tetragonal ZnInAlTe₄ [I4̄, tetragonal], temperature: 300
functional: r2SCAN meta-GGA
κph ∥ c (300 K, BTE, r2SCAN): 4.05 W/m-K

orthorhombic Hg₂ZnTe₃ [Imm2, orthorhombic], temperature: 300, grain: 50
functional: r2SCAN meta-GGA
κph ∥ c (300 K, BTE, r2SCAN): 0.91 W/m-K
κL/κL,bulk for a grain size of 50 nm (r2SCAN, 300 K): 54.3 %

HgZn2Te3 [Imm2], temperature: 300
functional: r2SCAN meta-GGA
κph ∥ c (300 K, BTE, r2SCAN): 2.09 W/m-K

rhombohedral PaCF [R3̄m, rhombohedral], temperature: 300
functional: r2SCAN meta-GGA
κph ∥ c (300 K, BTE, r2SCAN): 4.50 W/m-K

stannite copper zinc germanium sulfide [I4̄2m, tetragonal], temperature: 300
functional: r2SCAN meta-GGA
κph ∥ c (300 K, BTE, r2SCAN): 8.86 W/m-K

rhombohedral In₃AsS₃ [R3m, rhombohedral], temperature: 300
functional: r2SCAN meta-GGA
κph ∥ c (300 K, BTE, r2SCAN): 8.94 W/m-K

tetragonal AgZnGaS₃ [I4̄2d, tetragonal], temperature: 300, grain: 20
functional: r2SCAN meta-GGA
κph ∥ c (300 K, BTE, r2SCAN): 2.15 W/m-K

rhombohedral CdGa₄As₄S [R3m, rhombohedral], temperature: 300
functional: r2SCAN meta-GGA
κph ∥ c (300 K, BTE, r2SCAN): 9.42 W/m-K

orthorhombic Rb₂CuTaTe₄ [Fddd, orthorhombic], temperature: 300
functional: r2SCAN+rVV10
κph ∥ c (300 K, BTE, r2SCAN): 0.25 W/m-K

monoclinic lanthanum vanadate, temperature: 300
functional: r2SCAN meta-GGA
κph ∥ c (300 K, BTE, r2SCAN): 2.53 W/m-K

orthorhombic Ga₃BO₆ [Pnma, orthorhombic], temperature: 300
functional: r2SCAN meta-GGA
κph ∥ c (300 K, BTE, r2SCAN): 6.10 W/m-K

chalcopyrite copper gallium telluride, temperature: 300, grain: 20
functional: r2SCAN meta-GGA
κph ∥ c (300 K, BTE, r2SCAN): 11.89 W/m-K
experiment: thermal conductivity = 5.5 W/(m K) (polycrystal, 97% dense, 300 K, absolute steady-state method)